compound  symmetry  observed  theory  remark  result
pyrochlore yttrium pyrogermanate  -  -  HSE06  -  calculated least direct gap 5.31 eV
wurtzite beryllium selenide  -  BeSe (zincblende, F-43m): smallest direct gap 5.5 eV (direct gap at zone centre)  HSE06  -  calculated least direct gap 5.01 eV
BeIBr  Pna2₁, #33  -  HSE06+D3  -  calculated least direct gap 5.47 eV; density 4.04 g/cm³; energy above competing phases 20 meV/atom
Nb₂O₃F₃  P2, #3  -  HSE06  -  calculated least direct gap 0.83 eV; density 3.72 g/cm³; energy above competing phases 95 meV/atom
Au₃Dy₃Sb₄  I-43d, #220  -  HSE06  4f levels left out  calculated least direct gap 1.13 eV; calculated band gap with spin-orbit coupling 0.86 eV
V₃ZnMgPb₂KO₁₂  I4₁/a, #88  -  r2SCAN+U  -  calculated least direct gap 2.87 eV
MgGaBO₆C  R3, #146  -  HSE06  -  calculated least direct gap 6.15 eV
ZnIn2SiAs4  I-42m  -  HSE06  -  calculated least direct gap 1.11 eV; calculated band gap with spin-orbit coupling 0.99 eV
Au₂SiTe₃  Cmc2₁, #36  -  HSE06  -  calculated least direct gap 0.30 eV
WBa₂O₅  I4cm, #108  WBa2O5 (Pnma): band gap 3.9 eV (powder, UV-vis diffuse reflectance)  r2SCAN  -  calculated least direct gap 3.80 eV
titanium dioxide (TiO₂)  P-31m, #162  TiO2 (anatase, I41/amd): smallest direct gap 3.98 eV (experiment quoted from earlier work); TiO2 (α): density 4.14 g/cm³  HSE06  -  calculated least direct gap 3.56 eV; density 4.39 g/cm³; energy above competing phases 115 meV/atom
AuAgLi₂S₂  C2/m, #12  -  r2SCANh  -  calculated least direct gap 2.56 eV; calculated band gap with spin-orbit coupling 2.22 eV; density 5.44 g/cm³; energy above competing phases 71 meV/atom